Computed values

crystal & space group & system & observed & theory & result \\
\hline
ZnCu$_2$WO$_4$ & P4/mmm & - & - & vdW-DF-C09 & density of states within about 0.2 eV of the Fermi energy 0.469 states/eV per atom \\
WMo & Cmmm & biaxially strained by +1.5% in the (010) plane, cell otherwise fixed & - & PW91 & density of states within about 0.2 eV of the Fermi energy 0.562 states/eV per atom; average band velocity magnitude at E$_F$ 7.377 10⁵ m/s; average of the two in-plane principal stresses (tension taken as positive) 8.892 GPa \\
PtAgCuAl & Pmmm & +1% [010] uniaxial strain, lateral dimensions fixed & - & TPSS & density of states within about 0.2 eV of the Fermi energy 0.364 states/eV per atom; average band velocity magnitude at E$_F$ 7.273 10⁵ m/s \\
Mo$_3$N$_2$ & R3m & - & - & r2SCAN & density of states within about 0.2 eV of the Fermi energy 0.529 states/eV per atom \\
Cu & - & - & shear modulus 46 GPa (99.90% pure), Young's modulus 117 GPa (hard temper), C11 168.4 GPa (cubic, single crystal, 298 K), C12 121 GPa (fcc, single crystal) & PBEsol & density of states within about 0.2 eV of the Fermi energy 0.296 states/eV per atom; average band velocity magnitude at E$_F$ 10.98 10⁵ m/s; G$_H$ 58.51 GPa; polycrystalline Young's modulus (Hill) 157.0 GPa; elastic stiffness constant C$_{11}$ 204.9 GPa; elastic stiffness constant C$_{12}$ 145.3 GPa \\
alpha-Sn & - & -1% biaxial strain parallel to (001) & - & LAK & density of states within about 0.2 eV of the Fermi energy 0.032 states/eV per atom; E(ε) − E(0) 1.437 meV/atom; average of the two in-plane principal stresses (tension taken as positive) -0.631 GPa \\
Pt$_5$NiGe$_3$Si & Amm2 & uniaxial strain ε = -3% along [100] & - & PBE & density of states within about 0.2 eV of the Fermi energy 0.430 states/eV per atom \\
FeCoNi$_2$B$_2$ & Fmm2 & shear strain of +1.5% between the [100] and [010] directions & - & PBE & density of states within about 0.2 eV of the Fermi energy 0.916 states/eV per atom; spin polarisation in the vicinity of the Fermi level -38.84 %; highest spin magnetic moment among all atomic sites 2.058 μB; E(ε) − E(0) 0.663 meV/atom; shear stress 1.612 GPa \\
MoHfC$_2$ & P-3m1 & - & - & LDA & density of states within about 0.2 eV of the Fermi energy 0.411 states/eV per atom; average band velocity magnitude at E$_F$ 3.297 10⁵ m/s \\
PdAu$_2$In & P3m1 & under 8 GPa & - & LDA & density of states within about 0.2 eV of the Fermi energy 0.362 states/eV per atom; average band velocity magnitude at E$_F$ 7.563 10⁵ m/s \\
Au2Pt & P63/mmc & - & - & optB88-vdW & density of states within about 0.2 eV of the Fermi energy 0.498 states/eV per atom \\
L12-ordered Fe$_3$Pt & - & uniaxial strain ε = -2% along [001] & unstrained Fe3Pt (Pm-3m): ordered moment 2.7 μB (for Fe) & PBEsol & density of states within about 0.2 eV of the Fermi energy 1.149 states/eV per atom; spin polarisation in the vicinity of the Fermi level -38.46 %; highest spin magnetic moment among all atomic sites 2.550 μB; E(ε) − E(0) 1.058 meV/atom; tension-positive uniaxial stress -1.232 GPa \\
TaMnB$_4$ & R3m & - & - & r2SCAN & density of states within about 0.2 eV of the Fermi energy 0.252 states/eV per atom; spin polarisation in the vicinity of the Fermi level 50.99 %; highest spin magnetic moment among all atomic sites 2.264 μB \\
V$_2$C & P-3m1 & - & - & AM05 & density of states within about 0.2 eV of the Fermi energy 0.515 states/eV per atom; average band velocity magnitude at E$_F$ 2.126 10⁵ m/s \\
Ni$_3$PtSi$_4$ & Pm & uniaxial strain ε = +2.4% along [001] & - & PBEsol & density of states within about 0.2 eV of the Fermi energy 0.315 states/eV per atom; E(ε) − E(0) 3.433 meV/atom; tension-positive uniaxial stress 3.458 GPa \\
MoCr$_3$ & Cmmm & - & - & r2SCAN & density of states within about 0.2 eV of the Fermi energy 0.645 states/eV per atom; average band velocity magnitude at E$_F$ 5.307 10⁵ m/s \\
Ga2SbBr & P-6m2 & on the lattice of Ga2SbCl & - & rev-vdW-DF2 & density of states within about 0.2 eV of the Fermi energy 0.242 states/eV per atom \\
MgTl2As2 & R-3m & on the lattice of MgAl2As2 & - & r2SCAN & density of states within about 0.2 eV of the Fermi energy 0.145 states/eV per atom \\
Au & Fm-3m & - & shear modulus 28.5 GPa (polycrystal, hard-drawn), Young's modulus 78 GPa (293 K), C11 186 GPa (fcc, single crystal, 298 K), C12 157 GPa (fcc, single crystal, 298 K) & LDA & density of states within about 0.2 eV of the Fermi energy 0.269 states/eV per atom; average band velocity magnitude at E$_F$ 14.02 10⁵ m/s; G$_H$ 27.39 GPa; polycrystalline Young's modulus (Hill) 78.17 GPa; elastic stiffness constant C$_{11}$ 193.4 GPa; elastic stiffness constant C$_{12}$ 169.8 GPa \\
Si5C4Ge & Cm & - & - & LDA & density of states within about 0.2 eV of the Fermi energy 0.113 states/eV per atom \\
ZrFePdSi$_2$ & I-4m2 & - & - & r2SCAN & density of states within about 0.2 eV of the Fermi energy 0.474 states/eV per atom \\
alpha-Zr & P63/mmc & -0.5% uniaxial strain along [0001] & - & revPBE & density of states within about 0.2 eV of the Fermi energy 1.008 states/eV per atom; average band velocity magnitude at E$_F$ 2.912 10⁵ m/s \\
WC-type HfN & - & under 5 GPa & - & LDA & density of states within about 0.2 eV of the Fermi energy 0.727 states/eV per atom \\
WVO4 & P-6m2 & - & - & vdW-DF-C09 & density of states within about 0.2 eV of the Fermi energy 0.354 states/eV per atom; spin polarisation in the vicinity of the Fermi level -51.38 %; highest spin magnetic moment among all atomic sites 0.432 μB \\